{"formula": "B20 MnSi", "sg": "P2_13", "xc": "r²SCAN", "net magnetic moment μ [μ_B/atom]": 0.98, "observed": "saturation moment per atom 0.2 μB (cubic B20, single crystal, SQUID magnetometry)"}
{"formula": "BrFe2P", "sg": "P4mm", "xc": "rev-vdW-DF2", "net magnetic moment μ [μ_B/atom]": 1.09}
{"formula": "CrN6Ti4W", "sg": "C2/m", "xc": "LDA", "net magnetic moment μ [μ_B/atom]": 0.17}
{"formula": "Co4Cu5NiPt2", "sg": "Pmm2", "xc": "GGA-PBE", "net magnetic moment μ [μ_B/atom]": 0.65}